DFT results

| crystal | symmetry | system | method | theoretical energy band gap [eV] | measured |
|---|---|---|---|---|---|
| TiIr3SiGe | P-6m2 | - | GGA-PBEsol | 0.00 | - |
| trigonal Pb3Hg3S2Se4 | P-3m1, No. 164 | - | HSE06 hybrid DFT | 0.00 | - |
| monoclinic BaSrGeS4 | P21/m, No. 11 | -1.6% uniaxial strain along [100] | HSE06 hybrid DFT | 3.67 | - |
| orthorhombic C12H4N4S3 | Pna21, No. 33 | at 1.5 GPa | HSE06+D3(BJ) | 1.80 | - |
| trigonal TiSn3S8 | P3m1, No. 156 | - | PBE0-1/3 | 2.71 | - |
| GaAlO3 | R3m | - | GW (G₀W₀@PBE) | 5.04 | GaAlO3 (alloy, R-3c): band gap = 6.45 eV (film, XPS energy-loss onset) |
| γ-TaNO | - | +0.75% shear strain between [100] and [010] | HSE06 hybrid DFT | 3.34 | unstrained TaNO (C2/m): optical gap = 2.15 eV (roughly, at an unstated temperature) |
| trigonal Sn5S6Te4 | P3m1, No. 156 | +1.6% biaxial strain in the (0001) plane | HSE06+D3(BJ) | 0.00 | - |